First-principles data

When the (100) surface of SrMnIrP2 (I-4m2) (5.9 Å film) is calculated with PBEsol, the magnetic moment is 0.42 μB per atom.
We ran r2SCAN+rVV10 on a NiPd4Fe4(0 0 1) slab (I4/mmm, no. 139) (7.2 Å thick film) and found that its magnetic moment is 1.64 μB per atom.
When a GaCo4Y4(0 1 0) slab (C2/m, no. 12) (8.0 Å thick film) is calculated with PBEsol, the density of states within about 0.2 eV of the Fermi energy is 0.812 states/eV per atom.
When InCdAg3Au4 (Cm, no. 8) is calculated with HSE06 (remark: doubtful), the energy relative to the composition-weighted average of Au4Ag3In2 and Au4Ag3Cd2 in their C2/m forms is 4.684 meV atom⁻¹.
We ran HSE06 on Zn4Ni4Co4Zr3Hf (P-43m, no. 215) and found that its density of states within about 0.4 eV of the Fermi energy is 0.556 states/eV per atom.
When the (11-20) surface of Ti2InS (R3m) (10.0 Å film) is calculated with HSE06, the electron work function is 3.50 eV.
When a neutral Te self-interstitial (Te_i) in Y6Sb2As3Te (P-1, no. 2) (periodic cell with 36 atoms) is calculated with r2SCAN, the maximum host-atom displacement is 2.885 Å.
When Sb substituting for Te (4-fold site) in Cr4VTe8 (P-3m1) (1 in 16) is calculated with HSE06, the density of states within about 0.4 eV of the Fermi energy is 0.264 states/eV per atom, the spin polarization near the Fermi level is 37.47 %, the net magnetic moment of the simulation cell (spin only) is 27.58 μB and the largest atomic spin magnetic moment is 3.381 μB.
When a neutral In vacancy (V_In) in AlGa3InP5 (P1, no. 1) (40-atom supercell, elemental reference states) is calculated with r2SCAN+SOC (remark: doubtful: it includes the strain energy of another functional's geometry), the formation energy E_f is 4.38 eV.
When a neutral Nb-on-Ca antisite (site 1 of 2) in Ca4HfNb3N8 (R-3m) (32-atom cell, from the pure elements) is calculated with PBEsol, the formation energy E_f is 0.95 eV.
When SnCuPt4 (C2/m, no. 12) is calculated with r2SCAN, the density of states within about 0.2 eV of the Fermi energy is 0.466 states/eV per atom.
We ran DSH on CdMgS2 (P-4m2, no. 115) and found that its calculated largest energy gap near the Fermi level is 3.873 eV and its calculated highest occupied to lowest unoccupied eigenvalue gap is 3.873 eV.
When ScGe (P2_1/m, no. 11) is calculated with LDA, the density of states within about 0.4 eV of the Fermi energy is 0.534 states/eV per atom.
When Bi incorporated on the Ca sublattice (Bi_Ca) in Nb2Ca2O7 (C2/m, no. 12) (substituted fraction x = 1/6) is calculated with DD-r2SCANH (remark: doubtful: the result may have an error that comes from the set-up or the analysis), the largest atomic spin magnetic moment is 0.210 μB.
When Sc substituting for Hf (site 2 of 2) in Hf3Pd4Bi2Sb2 (Fmm2) (1 in 9) is calculated with r2SCAN, the substitution energy E_sub is -0.67 eV.
We ran LDA on Cd2SeS (P-4m2, no. 115) (remark: doubtful) and found that its direction-averaged optical dielectric constant is 8.753 and its long-wavelength index of refraction (isotropic average) is 2.959. Experiment gives Cd2SeS (alloy, P63mc) a refractive index of 2.35 (film, transmission).
When Sn incorporated on the Si sublattice (Sn_Si) in Pt3Li4Si (R32, no. 155) (substituted fraction x = 1/4) is calculated with r2SCAN, the substitution energy E_sub is 1.47 eV.
When a Sn2PdCo(10-10) slab (P-3m1, no. 164) (13.6 Å thick film) is calculated with PET-OMat-S (machine-learned potential), the E_surf is 0.95 J/m2.
We ran mBEEF on a slab cut parallel to the (100) plane of SrBa2S3 (≈11-Å-thick layer, film plane {110} in the underlying cubic frame) and found that its calculated bandgap is 2.37 eV.
We ran PBEsol on the (100) surface of ZrCoSi (P4/nmm) (13.0 Å film) and found that its E_surf is 2.51 J/m2.
When a neutral Cd vacancy (site 1 of 4) in Cd4Zn3S6Se (R3m) (42-atom cell) is calculated with r2SCAN (remark: doubtful), the net magnetic moment of the simulation cell (spin only) is 0.499 μB and the largest atomic spin magnetic moment is 0.106 μB.
When a TiCsSeS2(1 0 0) slab (P-1, no. 2) (21.5 Å thick film) is calculated with PBEsol, the E_vac − E_CBM is 4.24 eV.
We ran mBEEF on Nb2Cr2C3Si (P3m1, no. 156) (remark: doubtful: it includes the strain energy of another functional's geometry) and found that its formation energy is -0.18 eV per atom.
We ran optB86b-vdW on Nb incorporated on the Au sublattice (Nb_Au) (next to 10 Au and 2 Sn) in zeta′-SnAu5 (substituted fraction x = 1/20) and found that its density of states within about 0.4 eV of the Fermi energy is 0.384 states/eV per atom.
We ran PBEsol on Ni4Pt5Fe4 (I4/m, no. 87) and found that its aggregate shear-wave velocity VS is 2.419 km s⁻¹ and its Debye temperature derived from elastic moduli is 346.3 K.
When an Al2CuPt2Ti(1 1 0) slab (P2/m, no. 10) (7.5 Å thick film) is calculated with PBEsol, the density of states within about 0.2 eV of the Fermi energy is 0.688 states/eV per atom.
We ran r2SCAN on a (100) film of Ba2In3Bi2 (about 12 Å thick (on the ordered crystal's own axes), with Sb for the outermost Bi) and found that its electron work function is 3.35 eV.
We ran HSE06 on MoCrNb (Imma, no. 74) and found that its volume per atom is 15.2 A^3/atom.
When In2Pd4Ti3 (P-3m1, no. 164) is calculated with HSE06 (remark: doubtful: it includes the strain energy of another functional's geometry), the formation energy is -0.67 eV per atom.
We ran r2SCAN+rVV10 on Pd5Te (C2/m, no. 12) and found that its density of states within about 0.4 eV of the Fermi energy is 0.573 states/eV per atom.
When the (100) surface of ZrMoO4 (Cmmm) (13.4 Å film) is calculated with HSE06 (remark: doubtful), the calculated bandgap is 0.46 eV.
We ran HSE06 on an AlIn2Zr(1 0 0) slab (I4/mmm, no. 139) (10.3 Å thick film) and found that its calculated bandgap is 0.00 eV.